Calculated properties

HSE predicts that a (010) film of AuAsTe (about 8 Å thick (on the ordered crystal's own axes)) has a theoretical band gap of 0.00 eV.
r2SCAN+SOC gives V4Mo in R-3m, rhombohedral a theoretical band gap of 0.00 eV.
LDA predicts that Nb2WGe2 in P4/mbm has a theoretical band gap of 0.00 eV.
HSE gives a (11-20) film of In2CoNiSb2 (about 9 Å thick ({110} on the underlying cubic axes), with Ag for the outermost Co) a theoretical band gap of 0.00 eV.
HSE gives AgBC4N4 in P-43m, cubic a theoretical band gap of 6.07 eV.
r²SCAN predicts that the (11-20) surface of Mn6CN2 in P-31m (9.4 Å film) has a theoretical band gap of 0.00 eV.
r²SCAN gives IrNi2Pd3 in Amm2, orthorhombic a theoretical band gap of 0.00 eV.
SOGGA predicts that a (110)-oriented film of AgZnTe2 (ca. 9 Å thick) has a theoretical band gap of 0.00 eV.
HSE gives a (11-20)-oriented surface of Ca2Au2AsSb in P3m1, trigonal (6.8 Å thick layer) a theoretical band gap of 1.71 eV.
optB88-vdW gives a (010)-oriented film of Y2ScRh3 (t_film ≈ 14 Å, surface ∥ parent {110}_cubic, outermost Rh → Ir) a theoretical band gap of 0.00 eV.
r²SCAN gives a (100)-oriented surface of BaAgSeF in P4/nmm, tetragonal (8.6 Å thick layer) a theoretical band gap of 1.61 eV.
vdW-DF2 gives a (110)-oriented surface of VMnFeAl in F-43m, cubic (4.0 Å thick layer) (remark: doubtful) a theoretical band gap of 0.00 eV.
OFR2 predicts that the (001) surface of CaAgF4 in I41/a (10.1 Å film) has a theoretical band gap of 0.00 eV.
r²SCAN predicts that a (11-20)-oriented surface of ZnGeN2 in R3m, rhombohedral (6.4 Å thick layer) has a theoretical band gap of 0.96 eV. In the lab, bulk ZnGeN2 (Pna21) shows a band gap of 3.4 eV (photoluminescence).
r²SCAN predicts that SrCa3Zr4N8 in C2/m, monoclinic has a theoretical band gap of 0.00 eV.
r²SCAN predicts that a (110)-oriented surface of V3W5 in P4/mmm, tetragonal (4.4 Å thick layer) has a theoretical band gap of 0.00 eV.
HSE predicts that the (010) surface of Y2Se3 in C2/c (6.0 Å film) has a theoretical band gap of 2.97 eV.
HSE predicts that the (110) surface of W8Ru in I4/mmm (13.3 Å film) has a theoretical band gap of 0.00 eV.
HSE12+SOC gives PbSe in P63/mmc a theoretical band gap of 0.21 eV. Experiment gives PbSe (Fm-3m) a band gap of 0.27 eV (powder, diffuse reflectance).
optB88-vdW predicts that NbWMo2 in Immm, orthorhombic has a theoretical band gap of 0.00 eV.
HSE gives a (100)-oriented surface of K3F2Br in Immm, orthorhombic (10.7 Å thick layer) a theoretical band gap of 4.56 eV.
GGA-PBEsol predicts that a (001)-oriented surface of Mn4CuS8 in F-43m, cubic (13.8 Å thick layer) (remark: not the ground state; doubtful) has a theoretical band gap of 0.00 eV.
LDA predicts that Ir2Sn in Pnma, orthorhombic has a theoretical band gap of 0.00 eV.
r2SCANh gives RbPt2S3 in R-3m, rhombohedral a theoretical band gap of 2.12 eV.
HSE predicts that In8SeS3 in Cm, monoclinic has a theoretical band gap of 0.00 eV.
PBE0@PBE gives a (111)-oriented surface of vacancy-ordered double perovskite Cs2SnBr6 (12.5 Å thick layer) a theoretical band gap of 3.47 eV.
GGA-PBEsol gives TaCo4 in I4/m, tetragonal a theoretical band gap of 0.00 eV.
HISS gives the (100) surface of NpPd2Ge2 in I4/mmm (8.2 Å film) a theoretical band gap of 0.00 eV.
HSEsol gives a (010)-oriented surface of NiCu4Al2 in Cm, monoclinic (5.4 Å thick layer) a theoretical band gap of 0.00 eV.
LDA predicts that H4MnO2Cl2 in C2/m, monoclinic (remark: not the ground state) has a theoretical band gap of 1.77 eV.
r2SCAN+D3(BJ)-ATM gives a (100)-oriented surface of Y3CuO in Cmcm, orthorhombic (7.1 Å thick layer) a theoretical band gap of 0.00 eV.
r²SCAN gives the (100) surface of MgHf2In3 in Cmmm (4.2 Å film) a theoretical band gap of 0.00 eV.